Computed values

Within r2SCAN+D4, SrCaBi4O8 [Cm] (+2.4% biaxial strain in the (100) plane) is found to have an energy relative to the unstrained cell of 5.788 meV/atom and a mean in-plane stress, positive in tension of 2.153 GPa. Within r2SCAN+D3(BJ), CaZn2 [Imma] is found to have a density of states within about 0.2 eV of the Fermi level of 0.473 states/eV per atom. Within hybrid DFT (HSE06), Al2B2P3As [P3m1] is found to have a calculated smallest direct gap of 0.996 eV. Hf2CN4 [P-3m1] was studied in DFT (PBEsol), where its elastic Debye temperature equals 293.6 K. Within PET-OMat-S (machine-learned potential), PtS [P42/mmc] (-0.8% biaxial strain in the (110) plane) is found to have a volume of 19.0 Å³/atom. When unstrained PtS (P42/mmc) is measured, the volume is 18.36 Å³/atom (diffraction). Within hybrid DFT (HSE06), Hf3Pb [Pm-3m] is found to have a calculated band gap of 0.00 eV. Within hybrid DFT (HSE06), AgSn4 [Ccce] is found to have a volume of 25.6 Å³/atom. Ca3SnPb2Te6 [C2/m] was studied in PET-OMat-S (machine-learned potential), where its formation energy equals -1.01 eV/atom. Cs3RbPd2Se4 [C2] was studied in DFT (PBEsol) (remark: doubtful), where its mean electronic relative permittivity equals 6.640 and its long-wavelength refractive index (mean over directions) equals 2.577. Within DFT (r2SCAN), Ti2CuAl8 [P4/mmm] is found to have a volume of 15.6 Å³/atom. Sc2SnSe4 [Fd-3m] was studied in PET-MAD-S 1.6 (machine-learned potential), where its volume equals 27.5 Å³/atom. Within WC, MgAg2SiTe4 [I-42m] (remark: doubtful: it includes the strain energy of another functional's geometry) is found to have a formation energy of -0.19 eV/atom. Within AM05, Ta2Mo3C2N3 [P3m1] is found to have a density of states within about 0.2 eV of the Fermi level of 0.212 states/eV per atom. Na2LaBiTeS3 [Pm] was studied in PET-OMat-S (machine-learned potential), where its shear modulus (Hill average) equals 18.98 GPa, its Young's modulus (Hill average) equals 47.94 GPa, its highest zone-centre vibration of the computed cell equals 238.9 cm⁻¹, its energy of mixing from Na2LaBiTe4 and Na2LaBiS4 in the P2/m structure equals 8.874 meV/atom, its Poisson's ratio (Hill average) equals 0.263 and its longitudinal speed of sound in a polycrystal equals 3.552 km/s. Within DFT (PBEsol), Sr2TaNbO7 [Cm] is found to have a formation energy of -2.98 eV/atom. Mg2In2Se3Te2 [P-3m1] was studied in PET-OMAD-S+D3(BJ) (machine-learned potential) (remark: without LO-TO splitting), where its highest zone-center phonon equals 292 cm-1. WTi3Si4 [Pmm2] was studied in rSCAN, where its density of states within about 0.2 eV of the Fermi level equals 0.450 states/eV per atom. Ag2SrSnCl6 [R3] was studied in r2SCAN+SOC, where its calculated smallest direct gap equals 3.361 eV. TiIrCoGe [I-4m2] (+2% [001] uniaxial strain) was studied in DFT (r2SCAN) (remark: without LO-TO splitting), where its highest zone-center phonon equals 300 cm-1. In5GaSb6 [P31m] was studied in SCAN (remark: doubtful: it includes the strain energy of another functional's geometry), where its formation energy equals -0.16 eV/atom. Sb2O5 [Fdd2] ((001) biaxial strain, ε = -2%) was studied in DFT (r2SCAN), where its lattice constant a equals 8.845 Å, its lattice constant b equals 17.89 Å, its lattice constant c equals 5.046 Å, its density equals 5.383 g/cm³, its mean distance to the nearest neighbour equals 1.911 Å and its shortest distance from Sb to its first shell of neighbours equals 1.903 Å. When unstrained Sb2O5 (C2/c) is measured, the density is 6.7 g/cm³. Ta3ZrN4 [P-6m2] (on the lattice of Ta3NbN4) was studied in DFT (r2SCAN), where its resistivity at 300 K equals 25.5 μΩ cm. ZnAl2O4 spinel (-2.25% [110] uniaxial strain) was studied in DFT (PBEsol), where its volume equals 9.4 Å³/atom. In experiments on unstrained ZnAl2O4 (Fd-3m), the volume is 9.44 Å³/atom (diffraction). Within DFT (PBEsol), rock salt LiBr [Fm-3m] is found to have a volume of 19.8 Å³/atom. As measured, it has a volume of 20.81 Å³/atom (diffraction). BaAs3 [C2/m] was studied in PET-MAD-S 1.6 (machine-learned potential), where its lowest optical phonon at the zone centre (negative if imaginary) equals 49.36 cm⁻¹. Mg2H2O3 [P-3m1] (uniaxial ε_[11-20] = -3%, ε⊥ = 0) was studied in HSE06+D3 (remark: without LO-TO splitting), where its highest zone-center phonon equals 3997 cm-1. Within PET-OMat-S (machine-learned potential), K2LiI2Br [Immm] is found to have a volume of 37.9 Å³/atom. Within Stillinger-Weber (force field), Cd2HgZnTe4 [P3m1] is found to have an elastic constant C44 of 15.73 GPa, a Poisson's ratio (Hill average) of 0.321, a longitudinal speed of sound in a polycrystal of 3.311 km/s, a transverse speed of sound in a polycrystal of 1.700 km/s and an elastic Debye temperature of 177.9 K. Within PBEsol+DMFT, Mn4Fe3Ni [P4/mmm] is found to have a largest lasting moment of a d shell in the paramagnet of 3.253 μB and a largest instantaneous moment of a d shell of 3.482 μB. Within hybrid DFT (HSE06), Zr3Pt2LiZn3 [P-62m] is found to have a calculated band gap of 0.00 eV. HfTiZn [P4/nmm] was studied in PET-OMAD-S (machine-learned potential) (remark: without LO-TO splitting), where its highest zone-center phonon equals 261 cm-1. Li3Ag [Cmmm] was studied in rev-vdW-DF2, where its density of states within about 0.2 eV of the Fermi level equals 0.401 states/eV per atom and its mean Fermi velocity equals 7.272 10⁵ m/s.